1. IrO3 in R-3c, #167, (10-14) surface: r2SCAN surface formation energy 1.04 J m-2
2. Ga2Cu2Te3S in C2, #5: r²SCAN+rVV10 density 5.76 g/cm³, E_hull (compound itself excluded from the hull) 29 meV per atom, atomisation energy per atom 3.50 eV per atom
3. FeBi25O39 in P1, #1: r²SCAN+U (remark: the magnetic order is undecided) magnetization M 0.08 Bohr magnetons per atom
4. Hf3MgN4 in I4/mmm, #139, (001) surface: r2SCAN surface formation energy 1.57 J m-2
5. ZnZr2As in P21/m, #11, (11-2) surface: r2SCAN vacuum work function 4.00 eV
6. BaSiO3 in C2/c, #15: r2SCAN (remark: without LO-TO splitting) highest-frequency Γ mode without LO–TO splitting 1118 1/cm
7. ZnLi4Si in P6/mmm, #191: r2SCAN G 41 GPa, elastic modulus (E) 92 GPa
8. CrMgO4 in I41/a, #88, (001) surface, no spin: r2SCAN surface formation energy 0.24 J m-2
9. Zn2PtSc in Pmmn, #59: r2SCAN formation energy -0.76 eV per atom
10. SnSiO3 in P2/c, #13: HSE06 calculated smallest valence-to-conduction band separation at the same k-point 3.45 eV
11. In2BaSe4 in Fddd, #70: r²SCAN+rVV10 calculated smallest valence-to-conduction band separation at the same k-point 2.22 eV [expt.: band gap 2.62 eV (single crystal, 11 K, optical energy gap)]
12. VO in Pmmn, #59: r²SCAN+U+rVV10 density 5.61 g/cm³, E_hull (compound itself excluded from the hull) -12 meV per atom [expt.: VO (cubic, defect NaCl type, Fm-3m): density 5.76 g/cm³]